DFT results

- Ga4AlP5 (I-4): HISS (remark: without LO-TO splitting) top optical phonon 451 cm-1
- ZnPbAs2 (R3m): r2SCAN meta-GGA (remark: without LO-TO splitting) top optical phonon 221 cm-1
- rhombohedral bismuth, (11-20) biaxial strain, ε = +1.6%: r2SCAN meta-GGA (remark: without LO-TO splitting) top optical phonon 115 cm-1; vs experimental value: unstrained Bi (rhombohedral (A7), R-3m): highest zone-centre phonon = 98 cm⁻¹ (Raman)
- YSeI (Pmmn), (001) biaxial strain, ε = -3%: HSE06+D3 (remark: without LO-TO splitting) top optical phonon 238 cm-1
- CdSe (R3m), -3% uniaxial strain along [1-100], other dimensions held: HSE06 hybrid DFT (remark: without LO-TO splitting) top optical phonon 206 cm-1
- SrAgIn2Ge (I4mm): PET-MAD-S 1.6 (machine-learned potential) (remark: without LO-TO splitting) top optical phonon 200 cm-1
- orthorhombic copper germanium selenide, (010) biaxial strain, ε = -0.5%: r2SCAN meta-GGA (remark: without LO-TO splitting) top optical phonon 271 cm-1
- Al3PAs2 (Cmc21): GFN1-xTB (tight binding) (remark: without LO-TO splitting) top optical phonon 405 cm-1
- LuInSi2O7 (C2): r2SCAN meta-GGA (remark: without LO-TO splitting) top optical phonon 1114 cm-1
- L12 FePt3: HSE06 hybrid DFT (remark: not the ground state; without LO-TO splitting) top optical phonon 189 cm-1
- HfZr2Cu (P4/mmm): HSE06 hybrid DFT (remark: without LO-TO splitting) top optical phonon 171 cm-1
- Fe7Al2 (P-3m1): MACE-MPA-0 (machine-learned potential) (remark: without LO-TO splitting) top optical phonon 341 cm-1
- HfRuGa5 (P4/mmm): PET-OMat-S (machine-learned potential) (remark: without LO-TO splitting) top optical phonon 259 cm-1
- sulfur (Cmme), under 2 GPa: r2SCAN+D3(BJ) (remark: without LO-TO splitting) top optical phonon 756 cm-1; vs experimental value: S (orthorhombic (rhombic), Fddd) at ambient pressure: highest zone-centre phonon = 477 cm⁻¹ (100 K, Raman-active Ag internal mode, Raman scattering)
- SnSi3 (P-3m1): r2SCAN meta-GGA (remark: without LO-TO splitting) top optical phonon 483 cm-1
- Ga3AlP2As2 (P3m1), +0.8% uniaxial strain along [1-100]: r2SCAN meta-GGA (remark: without LO-TO splitting) top optical phonon 420 cm-1